{"compound": "xenotime-type ScPO₄", "system": "uniaxial strain ε = -0.75% along [110]", "method": "HSE", "calculated smallest direct gap [eV]": 7.146}
{"compound": "GeSnSe₄", "system": "2D form, biaxial strain ε_∥ = +0.8%", "method": "r²SCAN", "ionization potential [eV]": 6.21}
{"compound": "rock-salt TaC", "space_group": "Fm-3m", "method": "r²SCAN", "volume [Å³ per atom]": 11.1, "experimental value": "volume = 11.04 Å³/atom (diffraction)"}
{"compound": "FeNiP", "space_group": "Pm", "system": "+1% biaxial strain in the (010) plane", "method": "PET-OMat-S (machine-learned potential)", "energy relative to the unstrained cell [meV/atom]": 2.099, "mean in-plane stress, positive in tension [GPa]": 2.951}